TiS [P63/mmc] | DFT (PBEsol) | magnetic moment: 0.0 μB/atom
garnet-type Sr3Sc2Ge3O12, temperature: 300, grain: 20 | DFT (PBEsol) | share of the heat-carrying phonons' scattering that is by four-phonon collisions at 300 K by the Boltzmann equation in PBEsol: 4.0 %
Gd5S7 [C2/m], (31-1)-oriented surface | r2SCAN+rVV10 | surface energy: 0.8 J/m2
Tb2O3 [C2/m] | r2SCAN meta-GGA | volume: 14 Å³/atom [expt.: volume = 14.19 Å³/atom (diffraction)]
Li2Zn2W2O9 [P-3c1] | HSE06 hybrid DFT | computed least direct gap: 4.30 eV
AuAlTe2 [Ibam] | r2SCAN+rVV10 | formation energy: -0.3 eV/atom
AgZn2GaSe4 [I-4] | r2SCANh | static dielectric constant: 10
ZnMnTi2O6 [R3], start: r²SCAN | G₀W₀@r2SCAN | band gap by G0W0 from r2SCAN: 3.28 eV | least direct gap within one spin by G0W0 from r2SCAN: 3.28 eV | splitting of the conduction edge between the spins by G0W0 from r2SCAN: 0.00 eV | splitting of the valence edge between the spins by G0W0 from r2SCAN: 0.00 eV
Y4NiMnCr2O12 [P-1] | r2SCAN meta-GGA | bulk modulus: 202 GPa
Cu2CdSiTeS3 [Pmn21] | r2SCAN meta-GGA | formation energy: -0.5 eV/atom
Pb9(ClO4)2F16 [R-3] | the static χ⁽²⁾, static, by perturbation theory | largest static d for like polarisations: 0.00 pm/V | powder-averaged static d: 0.00 pm/V
Zr5C4 [P-1] | r2SCAN meta-GGA | magnetic moment: 0.0 μB/atom
LuPtAl [Pnma] | r2SCAN meta-GGA | volume: 19 Å³/atom
Zr3IrN [Cmcm] | r2SCAN+rVV10 | formation energy: -1.3 eV/atom
Mg3Ga2Se6 [R3] | HSE06 hybrid DFT | computed band gap: 2.3 eV
W [Pm-3n], (310) surface | r2SCAN meta-GGA | surface energy: 3.7 J/m2 [expt.: W (Im-3m): mean surface energy = 2.8 J/m² (crystal-vapor)]